DFT results

D023 ZrAl3 | DFT-PBEsol | cell volume per atom 17.1 Å^3/atom [measured: volume = 17.34 Å³/atom (diffraction)]
Rh (No. 225) | revPBE+D3 | elastic tensor component C33 467 GPa | elastic tensor component C44 218 GPa | elastic tensor component C66 218 GPa [measured: C44 = 184 GPa (fcc, 300 K)]
sodium indium telluride NaInTe2 (No. 140) | BEEF-vdW | calculated smallest direct band-gap energy Eg,dir 0.72 eV
rock-salt YbSe (Fm-3m) | HSEsol | calculated energy band gap 0.99 eV [measured: optical gap = 1.5 eV (optical absorption)]